Simulation summary

GFN1-xTB (tight binding) gives Ga3PAs2 (#25) (+3% biaxial strain in the (100) plane) a mean atomic volume of 24 Å3/atom. vdW-DF-cx predicts that CrTaTe4 (#10) (spins alternating (001) planes) has a DOS within ~0.4 eV of E_F of 0.451 states/eV per atom and a largest local magnetic moment (spin contribution) of 2.704 μB. PET-OMat-S (machine-learned potential) gives Mn3NiAs (#123) (remark: not the ground state) an E_form of 0.6 eV per atom. HSE06@PBE gives ordered In0.5GaAl0.5O3 (#146) (+1% biaxial strain in the (0001) plane) a calculated band gap of 3.8 eV. DFT (PBEsol) predicts that NbSeF2 (#123) has a theoretical density of 4.305 g/cc, a mean nearest-neighbor separation of 2.136 Å, a lattice parameter along the a axis of 4.051 Å, a c-axis length of 4.934 Å and a mean bond length between the Se site and its 2 nearest neighbours of 2.467 Å. r2SCAN meta-GGA predicts that Sc2InGaO6 (P-3m1) has a calculated lowest direct bandgap of 2.698 eV. DFT (PBE) predicts that ordered Zr0.6Ti0.4N (#12) has a calculated band gap of 0.0 eV. SevenNet-0+D3(BJ) (machine-learned potential) predicts that Al3As2Sb (#156) (+0.5% biaxial strain in the (0001) plane) has a lowest ω_opt(Γ) (< 0 if imaginary) of 27.56 cm^-1. DFT (PBE) gives Hf2S (P63/mmc) (-1.6% biaxial strain in the (0001) plane) a DOS within ~0.2 eV of E_F of 0.455 states/eV per atom, a strain energy of 7.402 meV per atom and an average in-plane normal stress (+ tensile, − compressive) of -3.780 GPa. DFT (PBE) predicts that ScYAlN3 (#156) (on the lattice of ScInAlN3) has a calculated band gap of 0.3 eV. DFT (PBEsol) predicts that VNbO4 (#51) (spins ferromagnetic) has a total magnetic moment per atom of 0.3 μB per atom. Stillinger-Weber (force field) gives ordered ZnS0.5Te0.5 (#160) (+0.8% biaxial strain in the (0001) plane) a strain energy of 1.939 meV per atom and an average in-plane normal stress (+ tensile, − compressive) of 1.553 GPa. SevenNet-0 (machine-learned potential) gives WVN2 (#164) a lowest ω_opt(Γ) (< 0 if imaginary) of 24.93 cm^-1. Experiment gives GaAlO3 (alloy, R-3c) a band gap of 6.45 eV (film, XPS energy-loss onset). DFT (PBEsol) gives GaAlO3 (#8) (+1.5% biaxial strain in the (001) plane) a calculated lowest direct bandgap of 3.035 eV. DFT (PBEsol) predicts that ordered Sn0.75Ge0.25 (#15) (-2.4% biaxial strain in the (001) plane) has a DOS within ~0.2 eV of E_F of 0.497 states/eV per atom and an average in-plane normal stress (+ tensile, − compressive) of -2.227 GPa. DFT (PBEsol) gives TiTaC2 (#166) (+1.5% biaxial strain in the (0001) plane) a strain perpendicular to the (0001) plane of -0.922 %.